Computed values

## BaSi(PO$_{4}$)$_{2}$ (space group C2/m, monoclinic), substitutional niobium impurity at the silicon site
DFT-HSE06 results
(0/1+) charge transition level above the VBM: 3.21 eV
(0/1+) charge transition level below the CBM: 4.19 eV
(1−/0) charge transition level above the VBM: 5.13 eV
(1−/0) charge transition level below the CBM: 2.26 eV
(2−/1−) charge transition level above the VBM: 6.63 eV
(2−/1−) charge transition level below the CBM: 0.76 eV

## DyTaO$_{4}$(001) slab (space group P2/c, monoclinic), O termination above O and DyTa
DFT-r2SCAN results
surface energy: 1.29 J/m2

## RbBi$_{5}$Te$_{8}$ (space group C2/m, monoclinic), tellurium-site vacancy, 4i site at (0.07, 0, 0.67)
r2SCAN+rVV10 with HSE06 band edges results
remark: further charges may be stable
ZPL position for electron capture by a center of charge +1: 0.60 eV
d$_{FC}$ (electron capture, initial charge state +1): 0.27 eV
average phonon energy for electron capture in charge state +1: 11 meV
lower-bound estimate of the Huang–Rhys parameter S for electron trapping in charge state +1: 26.0
classical activation energy for non-radiative electron capture by a centre of charge +1: 0.10 eV
vertical emission energy for radiative electron capture by the +1 state: 0.32 eV

## Laves phase U$_{2}$Fe$_{3}$Ge(10-10) slab, 2 Ge termination above 2 Fe and, on the other side, 2 Fe termination above U$_{2}$Fe
DFT-r2SCAN results
mean specific surface energy: 1.86 J/m2
mean tensile surface stress averaged over in-plane directions: 0.5 N/m

## bixbyite In$_{2}$O$_{3}$(111) slab, 3 O termination above 3 O and 3 O, from the bulk band edges
DFT-HSE06 results
EA: 4.96 eV
experimental value: electron affinity = 4.18 eV ((111) face, 300 K, photoemission)

## Sm$_{2}$Fe$_{12}$P$_{7}$ (space group P-6, hexagonal), neutral phosphorus-site vacancy, 1e, (x, y, z) = (2/3, 1/3, 0), μ_P at the P-rich limit
DFT-r2SCAN results
defect formation enthalpy ΔH$_{f}$: 2.08 eV

## Sr$_{2}$SnS$_{5}$(100) slab (space group P2$_{1}$2$_{1}$2, orthorhombic), half a plane of Sr$_{2}$S$_{2}$ termination above S
DFT-r2SCAN results
E − E$_{VBM}$ of occupied surface states: 0.28 eV
depth of empty surface states below the conduction band minimum: 0.17 eV
scalar surface stress ½ Tr f (positive if tensile): 0.3 N/m

## Ba$_{2}$BiInSe$_{5}$ (space group Cmc2$_{1}$, orthorhombic), substitutional manganese impurity at the indium site
r2SCAN+rVV10 with HSE06 band edges results
unpaired electron count at charge +1: 3
unpaired electron count at charge 0: 4
unpaired electron count at charge -1: 5

## W(S$_{0.625}$Se$_{0.375}$)$_{2}$ (space group P6$_{3}$/mmc, hexagonal), random solid solution
r2SCAN+rVV10 results
mixing energy per atom (ΔE$_{mix}$): 2.1 meV/atom
solid-solution interaction parameter W: 0.013 eV per shared site
theoretical density: 8.18 g/cm³
unit-cell volume increase over the Vegard value: 0.5 %

## Rh2TiTe3 (space group P21/m)
r2SCAN+rVV10 results
E$_{form}$: -0.52 eV/atom

## Ir3Si2 (space group P-3m1), neutral Si vacancy, Si-rich
DFT-r2SCAN results
defect formation enthalpy ΔH$_{f}$: 3.55 eV

## wurtzite AlN, substitutional beryllium impurity at the aluminum site paired with a substitutional magnesium impurity at the aluminum site
DFT-HSE06 results
complex binding energy for (Be$_{Al}$-Mg$_{Al}$)$^{1+}$ formed from Be$_{Al}^{0}$ + Mg$_{Al}^{0}$ + h⁺ (positive = bound): 0.22 eV
complex binding energy for (Be$_{Al}$-Mg$_{Al}$)$^{0}$ formed from Be$_{Al}^{0}$ + Mg$_{Al}^{0}$ (positive = bound): 0.17 eV
complex binding energy for (Be$_{Al}$-Mg$_{Al}$)$^{1-}$ formed from Be$_{Al}^{0}$ + Mg$_{Al}^{1-}$ (positive = bound): 0.08 eV
complex binding energy for (Be$_{Al}$-Mg$_{Al}$)$^{2-}$ formed from Be$_{Al}^{1-}$ + Mg$_{Al}^{1-}$ (positive = bound): -0.55 eV

## PbSnTe$_{2}$(10-14) slab (space group R3m, rhombohedral), Te termination above Sn, from the bulk band edges
DFT-HSE06 results
EA: 4.49 eV

## zincblende Ge$_{0.5}$Si$_{0.5}$, substitutional cobalt impurity at the silicon site
r2SCAN with HSE06 band edges results
unpaired electron count at charge 0: 1
unpaired electron count at charge -1: 2

## YCo$_{2}$B$_{2}$(001) slab (space group I4/mmm, tetragonal), half a plane of Y termination above B
DFT-r2SCAN results
vacuum work function: 2.17 eV

## Lu$_{5}$Ru$_{2}$O$_{12}$(11-1) slab (space group C2/m, monoclinic), Lu termination above 2 O
DFT-r2SCAN results
vacuum work function: 4.67 eV